Lattice constant a, by material and method

### CePt5 (P6/mmm)
| source | value | notes |
|---|---|---|
| DFT (PBEsol) | 5.323 Å | calculated |
| measured | 5.369 Å | D2d |
| measured | 5.37 Å | hexagonal CaCu5 type |
| measured | 5.365 Å | diffraction |
| measured | 5.378 Å | polycrystal, X-ray diffraction |

### L12 ZrRh3
| source | value | notes |
|---|---|---|
| PBE0 | 3.911 Å | calculated |
| DFT (PBE) | 3.955 Å | calculated |
| HSE06+D3 | 3.858 Å | calculated |
| r2SCAN meta-GGA | 3.93 Å | calculated |
| HSE06 hybrid DFT | 3.91 Å | calculated |
| r2SCAN+D3 | 3.911 Å | calculated |
| DFT (PBEsol) | 3.905 Å | calculated |
| DFT-LDA | 3.876 Å | calculated |
| measured | 3.928 Å | Cu3Au-type, zirconium-rich limit of homogeneity range |
| measured | 3.927 Å | Cu3Au type |
| measured | 3.926 Å | Cu3Au type |

### CaH12O6Br2 (P321)
| source | value | notes |
|---|---|---|
| DFT (PBEsol) | 8.002 Å | calculated |
| measured | 8.164 Å | single crystal, X-ray diffraction |

### NaBeSb (P63/mmc)
| source | value | notes |
|---|---|---|
| HSE06 hybrid DFT | 4.142 Å | calculated |
| DFT (PBEsol) | 4.14 Å | calculated |
| r2SCAN meta-GGA | 4.159 Å | calculated |
| measured | 4.144 Å | diffraction |

### Rb4CdBr6 (R-3c)
| source | value | notes |
|---|---|---|
| r2SCAN meta-GGA | 13.11 Å | calculated |
| measured | 13.033 Å | diffraction |

### pyrite-type FeTe2
| source | value | notes |
|---|---|---|
| DFT (PBE) | 6.266 Å | calculated |
| rev-vdW-DF2 | 6.253 Å | calculated |
| DFT (PBEsol) | 6.178 Å | calculated |
| r2SCAN meta-GGA | 6.276 Å | calculated |
| measured | 6.293 Å | pyrite |
| measured | 6.294 Å | pyrite, synthesized under high pressure |
| measured | 6.294 Å | - |

### C-type Dy2O3
| source | value | notes |
|---|---|---|
| DFT-LDA | 10.45 Å | calculated |
| HSE06 hybrid DFT | 10.6 Å | calculated |
| revTPSS | 10.61 Å | calculated |
| PBE0 | 10.6 Å | calculated |
| DFT (PBE) | 10.67 Å | calculated |
| HSEsol | 10.51 Å | calculated |
| revPBE+D3 | 10.61 Å | calculated |
| r2SCAN meta-GGA | 10.6 Å | calculated |
| measured | 10.65 Å | D5_3 (bixbyite type), diffraction |
| measured | 10.66 Å | cubic |

### Ga2H3P3O9 (P63/m)
| source | value | notes |
|---|---|---|
| DFT (PBE) | 8.12 Å | calculated |
| measured | 7.914 Å | diffraction |

### Pr3MnBi5 (P63/mcm)
| source | value | notes |
|---|---|---|
| DFT (PBE) | 9.693 Å | calculated |
| measured | 9.585 Å | 193 K, X-ray diffraction |

### K4CdAs2 (R-3m)
| source | value | notes |
|---|---|---|
| DFT (PBEsol) | 5.737 Å | calculated |
| HSE06 hybrid DFT | 5.821 Å | calculated |
| r2SCAN meta-GGA | 5.786 Å | calculated |
| measured | 5.797 Å | diffraction structure determination |

### L21 ScCu2Al
| source | value | notes |
|---|---|---|
| DFT (PBEsol) | 6.133 Å | calculated |
| r2SCAN meta-GGA | 6.164 Å | calculated |
| measured | 6.199 Å | - |

### Zr3Hg (Pm-3n)
| source | value | notes |
|---|---|---|
| DFT (PBEsol) | 5.518 Å | calculated |
| measured | 5.56 Å | A15 |
| measured | 5.558 Å | cubic, X-ray diffraction |
| measured | 5.558 Å | β-W type |
| measured | 5.559 Å | A15 |

### Tm2In (P63/mmc)
| source | value | notes |
|---|---|---|
| DFT (PBEsol) | 5.299 Å | calculated |
| measured | 5.274 Å | diffraction |

### CeCuOTe (P4/nmm)
| source | value | notes |
|---|---|---|
| DFT (PBEsol) | 4.033 Å | calculated |
| measured | 4.15 Å | single crystal, 153 K, single-crystal X-ray diffraction |

### A15 Nb3Sn (Pm-3n)
| source | value | notes |
|---|---|---|
| r2SCAN+D4 | 5.294 Å | calculated |
| DFT (PBEsol) | 5.256 Å | calculated |
| HSE06 hybrid DFT | 5.279 Å | calculated |
| PBE0 | 5.28 Å | calculated |
| vdW-DF-cx | 5.265 Å | calculated |
| HSEsol | 5.244 Å | calculated |
| DFT (PBE) | 5.317 Å | calculated |
| DFT-LDA | 5.221 Å | calculated |
| measured | 5.29 Å | X-ray diffraction |

### Cs2KNiF6 (Fm-3m)
| source | value | notes |
|---|---|---|
| PBE+U | 9.112 Å | calculated |
| r2SCAN meta-GGA | 8.91 Å | calculated |
| measured | 8.93 Å | powder |